Simulation summary

Calculations on GaAl2N3 (space group No. 164) ((10-10) biaxial strain, ε∥ = +3.6%, ε⊥ = 0) with DFT (LDA) yield a calculated direct gap Eg,dir of 3.053 eV. In the lab, GaAl2N3 (alloy, P63mc) shows a band gap of 4.87 eV (film, optical transmittance and reflectance).

With PET-OMAD-S (machine-learned potential), we obtain for WC-type molybdenum mononitride (remark: doubtful: it includes the strain energy of another functional's geometry) an E_f of -0.53 eV/atom. Measurements on MoN (phase not stated) find a formation enthalpy of -17 kcal/mol.

With PET-OMAD-S (machine-learned potential), we obtain for ordered Na0.5Li0.5C (space group No. 44) (remark: without LO-TO splitting) a highest-frequency Γ mode without LO–TO splitting of 1871 cm⁻¹.

With DFT-PBE, we obtain for GaInAsSb (space group Pmm2) (-1% uniaxial strain along [010]) an a of 4.362 Å, a b lattice parameter of 4.355 Å, a unit-cell edge length c of 6.256 Å, a D_calc of 5.328 g/cm^3, an average nearest-neighbor distance ⟨dNN⟩ of 2.622 Å and a shortest Ga nearest-neighbour distance of 2.568 Å.

Calculations on Ga5AlN6 (space group No. 8) with SevenNet-l3i5 (machine-learned potential) yield an E_f of -0.66 eV/atom.

Calculations on ordered Ga0.8Al0.2P0.2As0.8 (space group No. 160) with SevenNet-0+D3(BJ) (machine-learned potential) yield a cell volume per atom of 22.3 Å^3/atom.

With RPBE, we obtain for K4ZnP2 (space group No. 20) ((001) in-plane biaxial strain of +3%) (remark: doubtful) a hole effective mass mh* harmonically averaged over directions of 1.520 m₀.

Calculations on CoSeO3F (space group No. 14) with PBE+U yield a net spin moment of 0.00 Bohr magnetons per atom.

Calculations on MoAg (space group No. 123) with AM05 yield a cell volume per atom of 15.7 Å^3/atom.

Calculations on elpasolite Cs2NaBiF6 (space group No. 225) (keeping the Cs2NaYF6 lattice) with DFT-r2SCAN yield a hole effective mass mh* harmonically averaged over directions of 5.611 m₀.

Calculations on ordered Sn0.5Ge0.5 (space group No. 186) ([11-20] axis strained uniaxially by -1.6%) with DFT-PBE yield a mean lateral strain ε_lat of 0.368 %.

Calculations on NiAs2O6 (space group No. 162) with DFT-PBEsol yield an E_f of -1.17 eV/atom.